Calculations on Sc4RuCo (P4/mmm) with mTASK yield a total magnetic moment per atom of 0.16 Bohr magnetons per atom. Calculations on Y2C3 (I-43d) (+2.4% uniaxial strain along [001], other dimensions held) with TM yield an electronic DOS in a window of about ±0.4 eV centered on the Fermi energy of 0.350 states/eV per atom. Calculations on CsK3S2 (Ibam) with vdW-DF-C09 (remark: doubtful) yield a hole effective mass mh* harmonically averaged over directions of 3.958 m_e. Calculations on ZrCoSi (Pnma) with PBEsol yield a cell volume per atom of 14.4 Å³/atom. Calculations on Cs5CuAs2 (R-3m) with MACE-MPA-0 (machine-learned potential) (remark: without LO-TO splitting) yield a maximum zone-center phonon frequency (no LO-TO splitting) of 252 cm-1. With PBEsol, we obtain for LiBaPb3B3N6 (R-3m) a hole effective mass mh* harmonically averaged over directions of 0.412 m_e. With evGW0@r²SCAN, we obtain for Hf2PtS2Se4 (Cm) (+2% strain applied along the [001] axis) a calculated lowest direct bandgap of 1.855 eV. With OFR2, we obtain for InLaS2 (R-3m) an electronic DOS in a window of about ±0.2 eV centered on the Fermi energy of 0.411 states/eV per atom and a Fermi velocity averaged over the Fermi surface of 5.030 10⁵ m/s. Calculations on BaCdAg2Te2F2 (P4mm) with LDA yield a cell volume per atom of 21.1 Å³/atom. With r2SCAN, we obtain for Cd5S2Se2Te (P1) (Cm order with 58% unlike pairs) (remark: doubtful: this method may have relaxed the cell to another structure than the given one) an electronic DOS in a window of about ±0.4 eV centered on the Fermi energy of 0.096 states/eV per atom and a ΔE relative to the C2/m configuration of 0.155 meV/atom. Calculations on C3H3BrO2 (Cmc21) (under 1 GPa pressure) with rVV10 yield an electron effective mass m* of 2.79 m_e. With SevenNet-0 (machine-learned potential), we obtain for Ag2TiN2 (P-3m1) a frequency of the lowest Γ-point optical mode (negative values denote imaginary frequencies) of -46.40 cm-1. With PBEsol, we obtain for BaPdSe2O6 (C2/c) a cell volume per atom of 16.9 Å³/atom. Experimentally, unstrained La4Ti3O12 (R-3) has a band gap of 3.9 eV (powder, diffuse reflectance). With HSE06, we obtain for La4Ti3O12 (R-3) (-1% isotropic strain within the (11-20) plane) a calculated lowest direct bandgap of 4.456 eV. With EAM (force field), we obtain for Ni2AgCu5 (C2/m) (-1% biaxial strain in the (010) plane) a cell volume per atom of 12.4 Å³/atom. Calculations on Rh2NiCuAl4 (Amm2) (at the lattice parameters of Co2NiCuAl4) with LDA yield an electronic DOS in a window of about ±0.2 eV centered on the Fermi energy of 0.358 states/eV per atom. Calculations on Pd3Ni2 (C2/c) (in the ferromagnetic phase) with PBEsol yield a cell volume per atom of 13.1 Å³/atom. Calculations on TiMn2Ga5 (I4/mmm) with r2SCAN yield a total magnetic moment per atom of 0.75 Bohr magnetons per atom. With r2SCAN, we obtain for VGaSe2 (R-3m) an E_f of -0.48 eV per atom. Calculations on Cu4AlGa3O8 (P1) with HSE12 yield a calculated bandgap energy of 1.96 eV. With PBEsol, we obtain for CeCoNiAs2 (P4/nmm) (-3.6% strain applied along the [110] axis) an electronic DOS in a window of about ±0.2 eV centered on the Fermi energy of 0.833 states/eV per atom, an energy difference ΔE with respect to the unstrained lattice of 10.00 meV/atom and a uniaxial stress σ (positive in tension) of -5.723 GPa. With r2SCAN, we obtain for AsTe (Fm-3m) a cell length a of 5.902 Å, a density of 6.544 g cm⁻³ and a mean nearest-neighbor separation of 2.951 Å. Calculations on PbNiC2O6 (R-3m) (under 5 GPa pressure) with r2SCAN yield a hole effective mass mh* harmonically averaged over directions of 3.074 m_e and a largest local spin magnetic moment μ_spin of 1.719 μB. Calculations on PNO2F6 (C2/m) (-2% biaxial strain in the (001) plane) with r²SCAN+D3(BJ) yield a calculated bandgap energy of 4.01 eV.